Computed values

DFT-r2SCAN predicts that SrSnBi2 (space group P4/mmm, #123) has a formation energy of -0.42 eV/atom.
r2SCAN+rVV10 gives SmBi3 (space group Pm-3m) a formation energy of -0.47 eV/atom.
DFT-r2SCAN predicts that NaSr2Ta3O9 (space group P-3c1, #165) has a formation energy of -3.08 eV/atom.
DFT-r2SCAN predicts that MgCo2O4 (space group Pnma, #62) has a formation energy of -1.77 eV/atom.
DFT-r2SCAN gives ordered HgAs1.5P0.5 (space group C2, #5) a formation energy of 0.00 eV/atom.
DFT-r2SCAN gives Ag3CuZn4Ge2Si2Te12 (space group P1, #1) a formation energy of -0.22 eV/atom.
r2SCAN+D4 predicts that Y3N2 (space group R-3m) has a formation energy of -1.59 eV/atom.
r2SCAN+rVV10 predicts that CuSiB6 (space group Cmce, #64) has a formation energy of 0.03 eV/atom.
DFT-r2SCAN predicts that Tl2SnI6 (space group Fm-3m, #225) has a formation energy of -0.53 eV/atom.
DFT-r2SCAN predicts that SrSb3 (space group C2/m, #12) has a formation energy of -0.54 eV/atom.
DFT-r2SCAN predicts that YAuC (space group C2/m, #12) has a formation energy of -0.52 eV/atom.
DFT-r2SCAN gives BaIrSi3 (space group I4mm, #107) a formation energy of -0.56 eV/atom.
DFT-r2SCAN gives BeIn6Te4 (space group P63mc, #186) a formation energy of -0.14 eV/atom.
DFT-r2SCAN predicts that Hf3S4 (space group Amm2, #38) has a formation energy of -1.69 eV/atom.
DFT-r2SCAN gives HgTaO3 (space group I4122, #98) a formation energy of -2.30 eV/atom.
DFT-r2SCAN gives Li8Al6Ti6TaNb9O50 (space group P1, #1) a formation energy of -2.95 eV/atom.
r2SCAN+rVV10 gives HgIn2Se4 (space group Fd-3m) a formation energy of -0.57 eV/atom.
r2SCAN+rVV10 gives GaAlGe2Si4Te2 (space group P3m1, #156) a formation energy of -0.17 eV/atom.
DFT-r2SCAN gives Fe3Co2Rh3 (space group R-3m, #166) a formation energy of -0.15 eV/atom.
DFT-PBEsol gives V3C2H (space group R-3m, #166) a formation energy of -0.53 eV/atom.
DFT-HSE06 gives ordered GeSe0.5S0.5 (space group R-3m, #166) a formation energy of -0.13 eV/atom.
DFT-r2SCAN predicts that Nb4SiSb2 (space group I4/mcm) has a formation energy of -0.53 eV/atom.
DFT-r2SCAN gives TlBa2BiTi4O12 (space group Amm2, #38) a formation energy of -2.91 eV/atom.
DFT-r2SCAN gives reidite-type HfSiO4 a formation energy of -3.38 eV/atom. As measured, HfSiO4 (I41/amd) has a formation enthalpy of -2050 kJ/mol (powder, 298 K, drop solution calorimetry).